Computed values

Crystal, Space group, Case, lab value, Method, Result
monoclinic BiSbSeTe2, C2/m, "ε_biax = +1.6% in the (100) plane, all other strains zero", -, rev-vdW-DF2, strain energy Es 4.140 meV/atom; average of the two in-plane principal stresses (tension taken as positive) 1.416 GPa
monoclinic Al7InN4P4, Cm, biaxially strained by +2% in the (010) plane, -, PET-MAD-S 1.6 (machine-learned potential), strain energy Es 9.523 meV/atom; average of the two in-plane principal stresses (tension taken as positive) 4.874 GPa
anatase TiO2, I41/amd, -2.4% uniaxial strain along [001], "unstrained TiO2 (anatase, I41/amd): band gap = 3.29 eV", TPSS, computed band gap 2.10 eV
tetragonal ordered Ta0.5Nb0.5Pt3, P4/mmm, -, -, DFT-r2SCAN, density of electronic states g(E) within roughly 0.2 eV on either side of the Fermi level 1.248 states/eV per atom
TaNb7C8, P2/m, -, -, DFT-PBEsol, ρ 8.752 g/cm3; mean nearest-neighbor separation 2.220 Å; unit-cell parameter a 5.450 Å; b-axis lattice constant 3.142 Å; c-axis lattice parameter 10.43 Å; β (conventional cell) 99.98 degrees
hexagonal La2SSe2, P-6m2, -, -, DFT-PBE, lowest zone-centre optic mode frequency (negative when imaginary) -54.70 cm-1
monoclinic MnHg2Te3, Cm, -, -, DFT (LDA), minimum distance from Mn to its nearest neighbors 2.610 Å; d_max from Mn to its first coordination shell 2.663 Å
hexagonal NaSnN, P63mc, "-3% [0001] uniaxial strain, lateral dimensions fixed", -, DFT-PBEsol, lowest zone-centre optic mode frequency (negative when imaginary) 43.95 cm-1; average electronic part of the relative permittivity 8.355; zero-frequency electronic refractive index (directional average) 2.890
monoclinic Nb2TiRe, P2/m, biaxially strained by +1.2% in the (001) plane, -, DFT-PBE, mean atomic volume 16.9 Å3/atom
tetragonal ZrS2, P42/nmc, -, "ZrS2 (C6, P-3m1): band gap = 1.68 eV (indirect)", GW (G₀W₀@PBE), computed band gap 1.55 eV
CrCl3, -, 2D sheet, -, DFT-PBE, ionization potential (IP) 6.88 eV
wurtzite InAs, P63mc, -, InAs (F-43m): volume = 27.79 Å³/atom (diffraction), DFT (LDA), mean atomic volume 27.3 Å3/atom